Task: estimate the r2SCAN+rVV10 result for Ti3Sr2BaO9 [P4/mmm] (remark: doubtful).
Answer: hole mass (harmonic mean over directions) 1.211 m_e

Task: estimate the MEAM (force field) result for Fe5Mn [P-3m1] (-0.75% biaxial strain in the (0001) plane).
Answer: volume 12 Å³ per atom

Task: estimate the DFT-LDA result for SnBaO2 [P4mm] (-1.5% biaxial strain in the (001) plane) (remark: doubtful: it relaxed to a cell whose proportions differ from the given one's by over 8%).
Answer: energy relative to the unstrained cell 2.787 meV/atom and mean in-plane stress, positive in tension -1.703 GPa

Q: What does PBE+U give for MnSr2SeO6 [C2/m]?
A: The volume is 12 Å³ per atom.

Task: estimate the MACE-MPA-0 (machine-learned potential) result for Ru2SrBaO6 [P4/mmm].
Answer: volume 13 Å³ per atom

Q: What does GGA-PBEsol give for Bi2LaO4Cl [P4/mmm]?
A: The bulk modulus is 70 GPa.

Q: What does WC give for rock-salt LaTe [Fm-3m]?
A: The volume is 33 Å³ per atom.
Experiment gives LaTe (Fm-3m) a volume of 33.22 Å³/atom (diffraction).

Q: What does vdW-DF-cx give for Sn4MoS10 [P-3m1]?
A: The formation energy is -0.7 eV per atom.

Task: estimate the GGA-PBE result for MgPbS2 [R3m].
Answer: hole mass (harmonic mean over directions) 0.687 m_e

Task: estimate the GGA-PBEsol result for Al3GaO6 [R3].
Answer: lattice constant a 4.832 Å, lattice constant c 13.12 Å, density 4.631 g/cm³, mean distance to the nearest neighbour 1.873 Å, shortest distance from Al to its first shell of neighbours 1.867 Å and longest distance from Al to its first shell of neighbours 1.984 Å

Q: What does GGA-PBEsol give for MgCdZnO3 [Cm] (+3% shear strain between [010] and [001])?
A: The mean distance to the nearest neighbour is 2.003 Å, the shortest distance from Zn to its first shell of neighbours is 1.962 Å and the longest distance from Zn to its first shell of neighbours is 1.991 Å.

Task: estimate the r²SCAN result for Ga3Mg [Pm-3m] (on the lattice of LuGa3).
Answer: bulk modulus 52 GPa

Q: What does DFT-LDA give for wurtzite BP [P63mc]?
A: The lowest optical phonon at the zone centre (negative if imaginary) is 217.9 cm⁻¹.

Q: What does GGA-PBEsol give for LiKTe2 [P63/mmc] (at 1.5 GPa)?
A: The volume is 32 Å³ per atom.

Task: estimate the GGA-PBE result for Ge5Si9 [R3m] (+3% biaxial strain in the (10-10) plane).
Answer: lattice constant c 69.44 Å, density 3.241 g/cm³, mean distance to the nearest neighbour 2.417 Å, shortest distance from Si to its first shell of neighbours 2.401 Å, longest distance from Si to its first shell of neighbours 2.490 Å and strain normal to the (10-10) plane -1.286 %

Q: What does rVV10 give for AlB3N4 [Imm2]?
A: The lattice constant a is 2.652 Å, the lattice constant b is 13.17 Å, the lattice constant c is 4.723 Å, the density is 2.323 g/cm³ and the mean distance to the nearest neighbour is 1.506 Å.

Q: What does GGA-PBEsol give for AlGaAsSb [R3m] (remark: doubtful)?
A: The elastic constant C44 is 28.66 GPa, the Poisson's ratio (Hill average) is 0.276, the Vickers hardness (empirical estimate) is 4.637 GPa, the longitudinal speed of sound in a polycrystal is 4.601 km/s, the transverse speed of sound in a polycrystal is 2.559 km/s and the elastic Debye temperature is 286.5 K.

Task: estimate the rev-vdW-DF2 result for Mo2S3Se [P21/m] (+2.4% biaxial strain in the (001) plane).
Answer: volume 19 Å³ per atom

Task: estimate the optB86b-vdW result for SbBN2 [Amm2].
Answer: density of states within about 0.4 eV of the Fermi level 0.401 states/eV per atom

Q: What does TPSS give for Mg2GeSiO6 [Cc]?
A: The mean electron effective mass is 0.44 electron masses.

Q: What does HSE06@PBE give for SnZrHfS6 [P3m1]?
A: The theoretical band gap is 1.7 eV.

Q: What does SevenNet-l3i5 (machine-learned potential) give for Sn4Cu2AuNi [P3m1]?
A: The elastic constant C44 is 26.58 GPa, the Poisson's ratio (Hill average) is 0.389, the longitudinal speed of sound in a polycrystal is 3.474 km/s, the transverse speed of sound in a polycrystal is 1.482 km/s and the elastic Debye temperature is 184.5 K.

Task: estimate the vdW-DF-cx result for PHF2 [P212121] (-0.75% biaxial strain in the (001) plane).
Answer: volume 12 Å³ per atom

Q: What does GGA-PBEsol give for AlGa3Sb4 [Pmm2]?
A: The volume is 29 Å³ per atom.

Task: estimate the DFT-LDA result for MgGeSi2N4 [I-4] (remark: doubtful).
Answer: density of states within about 0.2 eV of the Fermi level 0.054 states/eV per atom

Q: What does WC give for InSc3N4 [Pm-3m] (-2.4% biaxial strain in the (001) plane)?
A: The theoretical smallest direct gap is 0.534 eV.

Q: What does GGA-PBE give for GeSi3 [P-4m2] (-4.5% biaxial strain in the (001) plane, other dimensions held)?
A: The energy relative to the unstrained cell is 57.63 meV/atom and the mean in-plane stress, positive in tension is -10.63 GPa.

Q: What does revPBE give for cubic perovskite TiBaO3 (on the lattice of PbTiO3)?
A: The theoretical band gap is 1.8 eV.
Measurements on unstrained TiBaO3 (Pm-3m) find a band gap of 3.41 eV (thermal gap from high-temperature equilibrium conductivity (above 600 C), conductivity minimum vs PO2).

Q: What does SevenNet-l3i5 (machine-learned potential) give for layered perovskite MoSr2O4 [I4/mmm] (at 12 GPa)?
A: The volume is 14 Å³ per atom.

Task: estimate the PET-MAD-S 1.6 (machine-learned potential) result for paraelectric NbLiO3 (+3% uniaxial strain along [1-100]).
Answer: volume 11 Å³ per atom
In the lab, unstrained NbLiO3 (R-3c) shows a volume of 10.29 Å³/atom (diffraction).

Task: estimate the GGA-PBE result for VTiTa3C5 [I4mm] (+1.5% uniaxial strain along [001]).
Answer: volume 11 Å³ per atom

Task: estimate the SCAN result for GaIn2PAs2 [Cm].
Answer: hole mass (harmonic mean over directions) 0.085 m_e